Simulation summary

anti-K2NiF4-type K4OBr2 was studied in r2SCAN+rVV10, where its formation energy equals -1.66 eV per atom.

HgBeSe2 (space group I-42d) was studied in HSE06, where its magnetic moment equals 0.00 μB per atom.

CaV2O5 (space group Pmmn) was studied in HSE06, where its free path beyond which half of the heat is carried at 300 K by the Boltzmann equation in HSE06 equals 10.0 nm and its share of the heat-carrying phonons' scattering that is by four-phonon collisions at 300 K by the Boltzmann equation in HSE06 equals 8.6 %.

Within r2SCAN+rVV10, the (110) face of ordered K0.5Na0.5MgHF2 (space group Immm) is found to have a surface energy of 0.77 J/m².

ordered Mg0.8Cd0.2Se (space group P3m1) was studied in HSE06, where its calculated band gap equals 2.62 eV.

Within r2SCAN+rVV10, Hf(SeO3)2 (space group R-3) is found to have a shear modulus of 19 GPa and a Young's modulus of 42 GPa.

CoFe2TcO6 (space group R3) was studied in r2SCAN+U with independent particles and r2SCAN+U's gap, where absorption reaches 1 per μm, where its photon energy at which absorption reaches 1 per μm equals 1.46 eV.

RuOsBe2Ge2 (space group P4mm) was studied in r²SCAN, where its bulk modulus equals 216 GPa.

Si2Te3 (space group P6_122) was studied in AMSET without the carriers' screening of phonons (r2SCAN's bands fitted to HSE06's, with spin-orbit coupling), where its mobility with 10¹⁹ electrons per cm³ at 600 K by AMSET equals 12 cm²/(V s).

MnF2 (space group Pa-3) was studied in r²SCAN, where its volume equals 11.9 Å³ per atom. Experimentally, MnF2 (P42/mnm) has a volume of 13.10 Å³/atom (diffraction).

Within Meep, on r2SCAN+D4, Ta3Si2N6 (space group R-3m) is found to have a wire-grid extinction ratio at 248 nm of 25.1 dB and a wire-grid transmittance at 248 nm of 49 %.

CuCdPtO4 (space group P2/m) was studied in HSE06, where its calculated least direct gap equals 1.62 eV.

Nd2HPO2 (space group Cmcm) was studied in r2SCAN+D4, where its formation energy equals -2.45 eV per atom.

Within r2SCAN+U, SrV4O9 (space group P4/n) (remark: the magnetic order is undecided) is found to have a magnetic moment of 0.00 μB per atom.

brannerite-type MgV2O6 (space group C2/m) was studied in r2SCAN+U, where its formation energy equals -2.54 eV per atom. Experiment gives it a formation enthalpy of -526.19 kcal/mol (298 K).

Within r²SCAN, ZnCoS2 (space group P-4m2) is found to have a formation energy of -0.74 eV per atom.

Within r2SCAN+rVV10, Cs2LiNi3RhTe6 (space group R-3m) is found to have a formation energy of -0.57 eV per atom.

Within linear response in r2SCAN, Ti2SiC MAX phase is found to have an electron-phonon coupling λ of 0.37.

Within PBEsol, HfNb4Mo (space group P4/mmm) is found to have a bulk modulus of 175 GPa.

Within r²SCAN, Cu3GeO4 (space group P2/m) (temperature: 300) is found to have a share of the heat-carrying phonons' scattering that is by four-phonon collisions at 300 K by the Boltzmann equation in r2SCAN of 18.1 % and a free path beyond which half of the heat is carried at 300 K by the Boltzmann equation in r2SCAN of 21.9 nm.

Within Boltzmann equation in r2SCAN+U, CuPtO2 (space group I-4m2) (temperature: 300, grain: 50) (remark: without scattering by spins) is found to have a mean lattice thermal conductivity in r2SCAN+U at 300 K in grains of 50 nm of 5.8 W/(m K).

Within r²SCAN, ZnAl2TiN4 (space group Pc) is found to have a magnetic moment of 0.00 μB per atom.

Within r²SCAN, MgCo2O4 (space group Fd-3m) is found to have a share of the positive part of the expansion at 300 K that modes with a negative Grüneisen parameter cancel, by r2SCAN of 5 % and a mean linear thermal expansion at 300 K in the full quasi-harmonic approximation by r2SCAN of 4.6 10⁻⁶/K.

Within r2SCAN+rVV10, quasi-harmonic to first order, AlSb (space group F-43m) is found to have a mean linear thermal expansion at 300 K by r2SCAN with dispersion forces of 4.3 10⁻⁶/K, a mean linear thermal expansion from 300 to 1000 K by r2SCAN of 4.9 10⁻⁶/K, a mean Grüneisen parameter at 300 K by r2SCAN of 0.57 and a thermal pressure coefficient at 300 K by r2SCAN of 0.73 MPa/K. Experimentally, it has a linear thermal expansion coefficient of 4 10⁻⁶/K (zincblende, 300 K) and a Grüneisen parameter of 0.6 (high-temperature value, thermal expansion).